Calculated properties

* C22H10N8PtS8 (space group P-1, triclinic): r2SCAN+rVV10 calculated least direct gap 0.53 eV, calculated band gap with spin-orbit coupling 0.52 eV
* Rb2TiI4Cl2 (space group C2/m): DFT-HSE06 calculated least direct gap 1.97 eV, calculated band gap with spin-orbit coupling 1.79 eV, calculated least direct gap with spin-orbit coupling 1.82 eV
* C13H13FN2O3 (space group P-1, triclinic): DFT-HSE06 calculated least direct gap 3.34 eV, calculated band gap with spin-orbit coupling 3.28 eV
* RhTlFr2F6 (space group Fm-3m, cubic): DFT-HSE06 calculated least direct gap 4.34 eV, calculated band gap with spin-orbit coupling 4.05 eV, calculated least direct gap with spin-orbit coupling 4.08 eV
* KRb2AsO4 (space group I-42m, tetragonal): DFT-HSE06 calculated least direct gap 5.00 eV, calculated band gap with spin-orbit coupling 4.78 eV
* Cs2SrCaAs2 (space group P-4m2): r2SCAN+rVV10 calculated least direct gap 1.82 eV
* BaNaAsS3 (space group P2_1/c, monoclinic): DFT-HSE06 calculated least direct gap 2.68 eV, calculated band gap with spin-orbit coupling 2.68 eV
* Al4SiC4 (space group P63mc): DFT-HSE06 calculated least direct gap 2.67 eV, calculated band gap with spin-orbit coupling 1.93 eV [lab value: smallest direct gap = 3.2 eV (hexagonal wurtzite-type Al4SiC4, phase modulated spectroscopic ellipsometry), band gap = 2.5 eV (hexagonal wurtzite-type Al4SiC4, phase modulated spectroscopic ellipsometry)]
* Pu2ONBr (space group C2/m, monoclinic): DFT-HSE06 calculated least direct gap 1.97 eV
* In2AsP (space group P-4m2, tetragonal): DFT-HSE06 calculated least direct gap 0.89 eV, calculated band gap with spin-orbit coupling 0.82 eV
* RbCO2F (space group P2_1/m, monoclinic): DFT-r2SCAN calculated least direct gap 5.89 eV
* C10H16O5 (space group P-1): r2SCAN+rVV10 calculated least direct gap 4.59 eV
* PuBa2SbO6 (space group I4/m, tetragonal): DFT-HSE06 calculated least direct gap 2.68 eV
* Ti5RbSe8 (space group C2/m, monoclinic): DFT-HSE06 calculated least direct gap 0.78 eV
* TlNaRbSb (space group R3m, rhombohedral): DFT-HSE06 calculated least direct gap 1.36 eV, calculated band gap with spin-orbit coupling 0.61 eV, calculated least direct gap with spin-orbit coupling 0.95 eV
* TlCuS2O8 (space group P-3, trigonal): r2SCAN+U calculated least direct gap 0.70 eV, calculated band gap with spin-orbit coupling 0.62 eV
* Hg4SiS6 (space group Cc, monoclinic): DFT-HSE06 calculated least direct gap 1.30 eV, calculated band gap with spin-orbit coupling 1.27 eV, calculated least direct gap with spin-orbit coupling 1.29 eV
* JBW zeolite SiO2: DFT-HSE06 calculated least direct gap 7.20 eV, calculated band gap with spin-orbit coupling 7.20 eV [lab value: SiO2 (P42/mnm): optical gap = 8.75 eV (single crystal, 290 K, optical absorption threshold); SiO2 (hexagonal, P3121): band gap = 8.9 eV (direct)]
* HfSrS3 (space group C2/m, monoclinic): DFT-r2SCAN calculated least direct gap 1.50 eV, calculated band gap with spin-orbit coupling 1.42 eV
* HgGdRbS3 (space group Cmcm, orthorhombic): DFT-HSE06 calculated least direct gap 2.93 eV, calculated band gap with spin-orbit coupling 2.89 eV
* C8H11N3O6S (space group P-1): DFT-HSE06 calculated least direct gap 4.21 eV, calculated band gap with spin-orbit coupling 4.21 eV
* BiGdSr4O8 (space group P2/m, monoclinic): DFT-HSE06 calculated least direct gap 1.36 eV, calculated band gap with spin-orbit coupling 1.25 eV
* PmCuPBr (space group R-3m): DFT-HSE06 (remark: 4f levels left out) calculated least direct gap 1.81 eV
* Sn2Ca2Se5 (space group Cmc2_1, orthorhombic): r2SCAN+rVV10 calculated least direct gap 0.58 eV, calculated band gap with spin-orbit coupling 0.13 eV
* Li2GaH5 (space group I41/amd): DFT-HSE06 calculated least direct gap 4.79 eV, calculated band gap with spin-orbit coupling 4.62 eV
* Mn2LiF7 (space group C2/c, monoclinic): DFT-HSE06 calculated least direct gap 3.39 eV
* V4Nb3TaO20 (space group Pm, monoclinic): DFT-HSE06 calculated least direct gap 3.37 eV, calculated band gap with spin-orbit coupling 3.32 eV, calculated least direct gap with spin-orbit coupling 3.36 eV
* AlHgLi2F8 (space group Cmmm, orthorhombic): DFT-HSE06 calculated least direct gap 1.91 eV, calculated band gap with spin-orbit coupling 1.85 eV
* K2FeCl5·H2O (space group Pnma): DFT-HSE06 calculated least direct gap 3.20 eV
* NaTl2InCl6 (space group I4/m): DFT-HSE06 calculated least direct gap 4.85 eV, calculated band gap with spin-orbit coupling 4.48 eV, calculated least direct gap with spin-orbit coupling 4.85 eV
* Rb2KTlF6 (space group C2/m): DFT-HSE06 calculated least direct gap 5.94 eV, calculated band gap with spin-orbit coupling 5.75 eV, calculated least direct gap with spin-orbit coupling 5.92 eV
* TaCr2Ba3O9 (space group Ama2, orthorhombic): DFT-HSE06 calculated least direct gap 1.25 eV, calculated band gap with spin-orbit coupling 1.01 eV